First-principles data

Formula, Space group, Functional, Empirically predicted hardness HV [GPa], Isotropic aggregate VP [km s⁻¹], Polycrystalline shear wave velocity [km s⁻¹], Debye characteristic temperature from elastic data [K], experiment
ordered In0.75Ga0.25P, #215, DFT (PBEsol), 5.475, 5.054, 2.790, 321.0, -
zinc-blende GaSb, F-43m, PET-OMAD-S (machine-learned potential), 3.937, 3.852, 2.162, 234.5, "microindentation hardness 4.48 GPa, longitudinal speed of sound 4.26 km/s (298 K), transverse speed of sound 2.52 km/s, Debye temperature 270 K (zincblende, 80 K, calorimetric, specific heat)"
zincblende Si0.5Ge0.5, -, PET-OMAD-S (machine-learned potential), 7.013, 5.926, 3.432, 409.7, -
Al4P3N, P-43m, DFT (PBEsol), 8.293, 8.307, 4.622, 592.0, -
diamond-cubic Ge, -, DFT (PBEsol), 7.205, 4.976, 3.006, 348.7, "microindentation hardness 7.644 GPa, longitudinal speed of sound 5.32 km/s, transverse speed of sound 3.2 km/s (cubic), Debye temperature 374 K (compiled low-temperature limit)"